According to HSE, hexagonal Ba3Ta2O3S4 (P63) has a heat of formation of -2.29 eV per atom.
At the GGA-PBEsol level, rhombohedral Ba2TlVO6 (R-3) (remark: doubtful) shows an orientationally averaged effective hole mass (harmonic average) of 0.827 m₀.
At the SevenNet-0 (machine-learned potential) level, rhombohedral Y3IrO (R-3c) shows a volume per atom of 20.5 Å3/atom.
According to GW (G0W0 from PBE), tetragonal HfSnO4 (P-4m2) has a calculated direct band gap of 3.409 eV.
At the SevenNet-0 (machine-learned potential) level, orthorhombic Zr2Ni3 (Cmce) shows a minimum optical phonon frequency ω_min at the Γ point (imaginary modes negative) of -67.71 1/cm.
At the r²SCAN level, orthorhombic Cu2InGaTe4 (Amm2) shows a volumetric mass density of 5.911 g/cc and a ⟨d_NN⟩ of 2.614 angstrom.
At the HSE level, C4H24Cl2N8NiO8Se4 (P-1) (on the lattice of C4H24Cl2N8NiO8S4) shows a calculated bandgap energy of 4.02 eV.
According to MACE-MPA-0 (machine-learned potential), ScGe3O6H3 (R3m) has a volume per atom of 14.1 Å3/atom.
At the SOGGA level, tetragonal CoSnNi6 (P4/mmm) shows a net magnetic moment μ of 0.50 μB/atom.
According to r²SCAN, monoclinic FeO2Br (C2/m) has a calculated bandgap energy of 0.00 eV.
At the AM05 level, tetragonal Zr2V4TaMoGe4 (I4mm) (remark: doubtful: it includes the strain energy of another functional's geometry) shows a heat of formation of -0.52 eV per atom.
According to GGA-PBEsol, monoclinic Sr4CoNi3Ga8 (Cm) has an electronic density of states near the Fermi level (within about 0.4 eV) of 0.561 states/eV per atom.
When unstrained Cu2GeS3 (low-temperature) is measured, the density is 4.46 g/cm³. At the r²SCAN level, orthorhombic Cu2GeS3 (Imm2) (biaxially strained by +1.5% in the (001) plane) shows an a of 3.802 angstrom, a b-axis length of 11.27 angstrom, a lattice parameter c of 5.180 angstrom, a volumetric mass density of 4.427 g/cc, a ⟨d_NN⟩ of 2.255 angstrom and a shortest Cu–neighbor distance in the first coordination shell of 2.279 angstrom.
At the r²SCAN+D4 level, Sr3Bi2O4Te2 (R-3m) shows an orientationally averaged effective hole mass (harmonic average) of 0.257 m₀.
At the r²SCAN level, tetragonal Sn5SSe3Te (I4mm) (+2% uniaxial strain parallel to [001]) shows an E(ε) − E(0) of 2.169 meV atom⁻¹ and a longitudinal stress in uniaxial tension (+) or compression (−) of 1.183 GPa.
At the BEEF-vdW level, Na2HgBr4 (Cmmm) shows a calculated bandgap energy of 1.84 eV.
According to rev-vdW-DF2, trigonal Zr2SnSSe5 (P3m1) (remark: doubtful: the gap is so narrow that the bands may be inverted) has a CBM effective mass of 0.42 m₀.
Experiment gives Ba2ZnMoO6 (Fm-3m) a = 8.103 Å. According to GGA-PBEsol, double perovskite Ba2ZnMoO6 has a volumetric mass density of 6.736 g/cc, a ⟨d_NN⟩ of 2.127 angstrom, an a of 8.065 angstrom and an average Zn-site bond length (6 nearest neighbors) of 2.111 angstrom.
At the SCAN level, monoclinic Zr2TiWSi4 (Pm) shows an electronic density of states near the Fermi level (within about 0.2 eV) of 0.480 states/eV per atom.
At the SevenNet-l3i5 (machine-learned potential) level, tetragonal Pt10AlGaAs2 (I4/mmm) shows a volume per atom of 16.1 Å3/atom.
At the EV93 level, tetragonal Na2AlH5 (P4/mmm) shows an orientationally averaged effective hole mass (harmonic average) of 1.114 m₀ and a median ħω of optical transitions of 7.631 eV.
At the GGA-PBEsol level, orthorhombic MnCo2Al2Ga2 (F222) shows a calculated bandgap energy of 0.00 eV.
According to HSE12s, Ta2IrAl3 (P63/mmc) (at 16 GPa) has an electronic density of states near the Fermi level (within about 0.4 eV) of 0.387 states/eV per atom.
At the vdW-DF-cx+U level, rhombohedral AsNi2GaO6 (R3) shows a calculated direct band gap of 2.041 eV.
According to r²SCAN, tetragonal BaAgSbO4 (P-42c) has a median ħω of optical transitions of 8.104 eV.
According to r²SCAN, rhombohedral In3Ga4Sb4As3 (R3m) has a volume per atom of 28.8 Å3/atom.
At the MS-B86bl level, Fe4IrGa5 (P4/mmm) (on the lattice of Fe4IrAl5) shows an electronic density of states near the Fermi level (within about 0.2 eV) of 0.659 states/eV per atom, a near-E_F spin polarization of -55.30 % and a max. atomic spin moment m_s of 1.001 Bohr magnetons.
At the PBEsol+DMFT level, tetragonal Zn3FeS4 (I-42m) shows a largest lasting magnetic moment of any d shell in the paramagnetic regime of 3.400 Bohr magnetons and a largest instantaneous d-shell magnetic moment of 3.466 Bohr magnetons.
At the GGA-PBEsol level, tetragonal CdZn3S4 (I-42m) shows a bulk modulus B_0 of 74 GPa.
At the GGA-PBEsol level, Co3PdNi4 (C2/m) (+1% biaxial strain in the (100) plane) shows a net magnetic moment μ of 1.00 μB/atom.
According to r²SCAN, rhombohedral MgNi2TaO6 (R3) has a volume per atom of 10.2 Å3/atom.
According to r²SCAN, CdGa2O4 spinel (under an applied pressure of 4 GPa) has an orientationally averaged effective hole mass (harmonic average) of 1.466 m₀, a G_VRH of 57.52 GPa, a Hill-averaged Young's modulus of 157.5 GPa, an elastic stiffness constant C11 of 239.3 GPa and an elastic stiffness constant C12 of 182.0 GPa.